DFT (PBEsol) gives orthorhombic CuNb$_{2}$ (No. 69) a volume of 15 Å^3/atom.
DFT (PBEsol) predicts that AuPdAgIn (Pmmm) has a volume of 17 Å^3/atom.
r2SCAN+rVV10 gives cubic Ni$_{4}$LuGe (No. 216) a volume of 13 Å^3/atom.
PBEsol+D3 gives trigonal PbKCsF$_{6}$ (No. 156) a volume of 18 Å^3/atom.
DFT-LDA gives ZrGe3S2Se6 (Pm) a volume of 22 Å^3/atom.
DFT (PBEsol) gives tetragonal GaB$_{4}$P$_{4}$Sb (No. 82) a volume of 14 Å^3/atom.
HSE06 hybrid DFT predicts that BaPbLu4O8 (Amm2) has a volume of 15 Å^3/atom.
DFT (PBEsol) predicts that trigonal GaZnAu$_{2}$In (No. 156) has a volume of 20 Å^3/atom.
r2SCAN meta-GGA predicts that monoclinic Pb$_{6}$S$_{2}$Te$_{3}$Se (No. 8) has a volume of 31 Å^3/atom.
DFT (PBEsol) predicts that rhombohedral SnMgPAs (No. 160) has a volume of 26 Å^3/atom.
Stillinger-Weber (force field) predicts that tetragonal ordered ZnSe$_{0.25}$S$_{0.5}$Te$_{0.25}$ (No. 82) has a volume of 23 Å^3/atom.
HSE03 gives LaTa2Ru3 (P4/mmm) a volume of 18 Å^3/atom.
r2SCAN+rVV10 predicts that HfTi4S10 (C2/m) has a volume of 20 Å^3/atom.
DFT-LDA predicts that HgZn3S2Te2 (R3m) has a volume of 24 Å^3/atom.
HSE06 hybrid DFT gives rhombohedral TaSc$_{6}$O$_{12}$ (No. 148) a volume of 11 Å^3/atom.
As measured, unstrained BaSiN2 (Cmce) has a volume of 15.09 Å³/atom (150 K, diffraction). HSE06 hybrid DFT gives tetragonal BaSiN$_{2}$ (No. 122) ((110) in-plane biaxial strain of +1.6%) a volume of 15 Å^3/atom.
HSE06 hybrid DFT gives tetragonal Co$_{2}$CaSiP (No. 107) a volume of 14 Å^3/atom.
DFT (PBEsol) predicts that orthorhombic ordered Mg$_{0.6}$Zn$_{0.4}$Se$_{0.4}$Te$_{0.6}$ (No. 44) has a volume of 28 Å^3/atom.
DFT (PBEsol) gives hexagonal ZnRbP (No. 194) a volume of 25 Å^3/atom.
MACE-MPA-0 (machine-learned potential) predicts that rhombohedral GaInZn$_{3}$S$_{6}$ (No. 160) has a volume of 21 Å^3/atom.
PET-OMat-S+D3(BJ) (machine-learned potential) predicts that monoclinic Ca$_{2}$SbN$_{3}$ (No. 15) has a volume of 16 Å^3/atom.
r2SCAN+rVV10 gives wurtzite magnesium selenide ((10$\bar{1}$0) in-plane biaxial strain of -3%) a volume of 25 Å^3/atom.
DFT (PBEsol) predicts that trigonal Ir$_{6}$CoFe$_{2}$ (No. 162) has a volume of 13 Å^3/atom.
DFT (PBEsol) predicts that cubic Cu$_{4}$YLi (No. 216) has a volume of 15 Å^3/atom.